Q: What does evGW0@r²SCAN give for SbInO3 [Pnma] (+3.6% shear strain between [010] and [001])?
A: The calculated electronic band gap is 3.1 eV.

Task: estimate the HSE03 result for KV₂S₂O [No. 123] (-0.8% biaxial strain in the (001) plane).
Answer: calculated electronic band gap 0.0 eV

Task: estimate the r²SCAN+D3(BJ) result for C₁₈H₁₂CuS₁₂ [No. 2] (+1.5% biaxial strain in the (010) plane).
Answer: calculated electronic band gap 0.0 eV

Task: estimate the AK13 result for CaB₂GeO₆ [No. 148].
Answer: calculated electronic band gap 5.6 eV

Q: What does TASK give for YAuOSe [No. 67]?
A: The calculated electronic band gap is 1.2 eV.

Task: estimate the hybrid DFT (HSE06) result for PtPd [Pmmn].
Answer: calculated electronic band gap 0.0 eV

Task: estimate the r²SCAN+rVV10 result for MoTiSe₂Te₂ [No. 156] (at 1.5 GPa).
Answer: calculated electronic band gap 0.0 eV

Task: estimate the hybrid DFT (HSE06) result for Zn₂LaBiO₆ [No. 148] (+1.8% shear strain between [11-20] and [1-100]).
Answer: calculated electronic band gap 3.4 eV

Q: What does HISS give for triiron boride [No. 121] (-3.6% biaxial strain in the (100) plane, other dimensions held)?
A: The calculated electronic band gap is 0.0 eV.

Q: What does DFT (PBEsol) give for Mg2CdY3Cu3 [Amm2]?
A: The calculated electronic band gap is 0.0 eV.

Task: estimate the DFT (LDA) result for sodium tin tribromide [No. 1].
Answer: calculated electronic band gap 2.0 eV

Q: What does HSE06+D3(BJ) give for C₄H₈N₁₀O₈ [No. 2]?
A: The calculated electronic band gap is 3.7 eV.

Q: What does HSEsol give for ZrPt₃Se₅Te₃ [No. 156]?
A: The calculated electronic band gap is 0.0 eV.

Task: estimate the hybrid DFT (HSE06) result for Na2CdZnF6 [Fm-3m].
Answer: calculated electronic band gap 4.9 eV

Task: estimate the hybrid DFT (HSE06) result for Bi6S2Te7 [C2/m].
Answer: calculated electronic band gap 1.0 eV

Q: What does DFT (r2SCAN) give for PuGe [No. 62]?
A: The calculated electronic band gap is 0.0 eV.

Q: What does SCAN+rVV10 give for Mg₂LaAu₂Ga₂ [No. 166]?
A: The calculated electronic band gap is 0.0 eV.

Q: What does RS-DDH give for C10HgMn2O10 [P-1] (+4.5% biaxial strain in the (010) plane, other dimensions held)?
A: The calculated electronic band gap is 5.1 eV.

Task: estimate the DFT (LDA) result for a 2D slab of ordered SnSe₀.₇₅Te₀.₂₅.
Answer: calculated electronic band gap 0.6 eV

Task: estimate the HSEsol result for BaInTe₂F [No. 123].
Answer: calculated electronic band gap 0.0 eV

Q: What does DFT (r2SCAN) give for Sr₃MnO [No. 221]?
A: The calculated electronic band gap is 0.0 eV.

Q: What does DFT (LDA) give for GaAl₅P₄Sb₂ [No. 8]?
A: The calculated electronic band gap is 0.6 eV.

Task: estimate the hybrid DFT (HSE06) result for RhNiPt₂Al₄ [No. 44].
Answer: calculated electronic band gap 0.0 eV

As measured, unstrained ZnGa2Se4 (defective stannite, I-42m) has a band gap of 2.32 eV (single crystal, 298 K, optical absorption).
Task: estimate the hybrid DFT (HSE06) result for zinc selenogallate [No. 227] (-1.5% uniaxial strain along [110]).
Answer: calculated electronic band gap 1.3 eV

Task: estimate the MS-B86bl result for TiNb₁₅ [No. 221].
Answer: calculated electronic band gap 0.0 eV

Task: estimate the DFT (r2SCAN) result for ZrV₂C [No. 63].
Answer: calculated electronic band gap 0.0 eV

Task: estimate the DFT (PBEsol) result for ordered Mg₀.₂Hg₀.₈S [No. 156] (-3% uniaxial strain along [1-100], other dimensions held).
Answer: calculated electronic band gap 0.0 eV

When Xe (solid, Fm-3m) at ambient pressure is measured, the band gap is 9.28 eV (exciton absorption spectrum).
Task: estimate the GW (G₀W₀@HSE06) result for xenon [No. 229] (at 1 GPa).
Answer: calculated electronic band gap 9.5 eV

Task: estimate the hybrid DFT (HSE06) result for MoCr₄Mg [No. 216].
Answer: calculated electronic band gap 0.0 eV

Q: What does HSE06+D3 give for niobium(V) fluoride [No. 85] (at 6 GPa)?
A: The calculated electronic band gap is 7.0 eV.

Q: What does r²SCAN+D3(BJ) give for Zn2SSe [P-4m2]?
A: The calculated electronic band gap is 2.2 eV.

Q: What does DFT (r2SCAN) give for Zr₄NO [No. 109] (-3% uniaxial strain along [001])?
A: The calculated electronic band gap is 0.0 eV.